First-principles data

compound & symmetry & system & measured & theory & remark & result \\
\hline
trigonal Co-Pt-Cu compound CoPt2Cu2 & P-3m1 & +2.4% uniaxial strain along [0001] & - & PET-OMat-S (machine-learned potential) & - & energy relative to the unstrained cell 5.732 meV/atom; uniaxial stress, positive in tension 5.611 GPa \\
rhombohedral In3Ga2P5 (indium gallium phosphide) & R-3m & - & - & r²SCAN & - & density 5.548 g/cm³; mean distance to the nearest neighbour 2.642 Å; lattice constant a 3.776 Å; lattice constant c 46.44 Å; mean distance from the Ga site to its 6 nearest neighbours 2.589 Å \\
hexagonal Nb-Li compound Nb4Li3 & P6/mmm & - & - & DFT-LDA & - & volume 15 Å³ per atom \\
tetragonal Ni2CaSb2O4Se2 & I4/mmm & -2.4% uniaxial strain along [110] & - & r2SCAN+rVV10 & - & volume 16 Å³ per atom \\
rhombohedral YSiO & R-3m & - & - & MS1 & - & formation energy -2.3 eV per atom \\
211 MAX phase AlTi2C & - & +2% uniaxial strain along [0001] & - & r²SCAN & - & volume 14 Å³ per atom \\
trigonal Cd3Be3SeTe5 & P3m1 & - & - & MACE-MPA-0 (machine-learned potential) & - & lowest optical phonon at the zone centre (negative if imaginary) 19.06 cm⁻¹ \\
trigonal Sc2CI2 & P-3m1 & -1% biaxial strain in the (0001) plane & - & HSE06+D3 & - & calculated band gap 0.6 eV \\
La3CoO & Pm-3m & - & - & r²SCAN & - & density of states within about 0.2 eV of the Fermi level 1.107 states/eV per atom; spin polarisation near the Fermi level -11.55 %; largest spin moment on one atom 2.024 μB \\
tetragonal MgYAsO & P4/nmm & - & - & DFT-LDA & - & calculated smallest direct gap 1.140 eV \\
tetragonal Pt-Cu-Al compound Pt5CuAl4 & P4/mmm & - & - & BEEF-vdW & without LO-TO splitting & highest zone-center phonon 341 cm⁻¹ \\
monoclinic CaO6I2 & C2/c & - & - & HSE & - & calculated band gap 4.7 eV \\
monoclinic C10H4I2N4S4 & P21/c & - & - & rVV10 & - & calculated band gap 1.0 eV \\
cubic WO3 (tungsten oxide) & Pm-3m & at 5 GPa & WO3 (P21/c) at ambient pressure: volume = 13.24 Å³/atom (diffraction) & HSE & - & volume 13 Å³ per atom \\
triclinic C10H4N2S2 & P-1 & +1% biaxial strain in the (010) plane, other dimensions held & - & rVV10 & doubtful & electron effective mass 2.17 electron masses \\
Pb4GeS4Se & R3m & - & - & GGA-PBEsol & - & formation energy -0.5 eV per atom \\
orthorhombic Cu3InO6 (copper indium oxide) & Cmmm & - & - & GGA-PBEsol & - & lattice constant a 6.816 Å; lattice constant b 9.602 Å; lattice constant c 3.173 Å; density 6.420 g/cm³; mean distance to the nearest neighbour 1.899 Å \\
monoclinic Tl4CdHgS4 (thallium cadmium mercury sulfide) & P2/m & - & - & r²SCAN & - & calculated smallest direct gap 1.322 eV \\
NbCoNO & P4/nmm & - & - & LDA (VWN) & - & calculated band gap 0.0 eV \\
hexagonal Pt-Ni compound PtNi7 & P-6m2 & +2.4% biaxial strain in the (0001) plane & - & r²SCAN & - & density of states within about 0.2 eV of the Fermi level 1.345 states/eV per atom; spin polarisation near the Fermi level -77.71 %; largest spin moment on one atom 0.838 μB; mean in-plane stress, positive in tension 6.464 GPa \\
orthorhombic Mo-Cu compound MoCu & Pmma & - & - & PET-OMAD-S (machine-learned potential) & - & volume 13 Å³ per atom \\
cubic Ti-Ta-Fe-Co compound TiTaFeCo & F-43m & -3% biaxial strain in the (001) plane & - & DFT-LDA & - & calculated band gap 0.0 eV \\
Cd2Hg2ZnSe3S2 & Cm & +2% biaxial strain in the (100) plane, other dimensions held & - & HSE & - & calculated band gap 0.9 eV \\
cubic BaSiCl6 & Fm-3m & - & - & r²SCAN & - & volume 36 Å³ per atom \\
orthorhombic Y-Ni-Mn compound YNiMn & Pmma & - & - & MACE-MPA-0 (machine-learned potential) & doubtful: it relaxed to a cell whose proportions differ from the given one's by over 8% & volume 18 Å³ per atom \\
cubic Rb2MgCdF6 (rubidium magnesium cadmium fluoride) & Fm-3m & +2% biaxial strain in the (001) plane, other dimensions held & - & HSE06+BSE & - & binding energy of the lowest direct exciton 1.663 eV; energy of the lowest bright exciton 5.703 eV; refractive index at 589 nm with excitons 1.549 \\
Ba2HgMoO6 & Fm-3m & - & - & DFT-LDA & - & electron effective mass 2.73 electron masses \\
rhombohedral Ca2TaHfO6 (calcium tantalum hafnium oxide) & R3 & - & - & MACE-MPA-0 (machine-learned potential) & - & shear modulus (Hill average) 56.36 GPa; Young's modulus (Hill average) 149.6 GPa; elastic constant C11 246.0 GPa; elastic constant C12 131.6 GPa; elastic constant C13 111.2 GPa; elastic constant C33 151.5 GPa \\
tetragonal HgCdAgBSe4 & I-4 & +3% uniaxial strain along [100], other dimensions held & - & PET-OMAD-S (machine-learned potential) & - & energy relative to the unstrained cell 5.078 meV/atom; uniaxial stress, positive in tension 2.289 GPa \\
rhombohedral Sb4Te3 & R-3m & -0.75% biaxial strain in the (0001) plane & - & SevenNet-l3i5+D3(BJ) (machine-learned potential) & - & energy relative to the unstrained cell 0.520 meV/atom; mean in-plane stress, positive in tension -0.357 GPa \\
rhombohedral BiInF6 (bismuth indium fluoride) & R-3 & - & - & HSE06+BSE & - & binding energy of the lowest direct exciton 1.089 eV; energy of the lowest bright exciton 4.872 eV; refractive index at 589 nm with excitons 1.755 \\
monoclinic In3GaN2Sb2 & Pm & - & - & r2SCAN+rVV10 & - & volume 21 Å³ per atom \\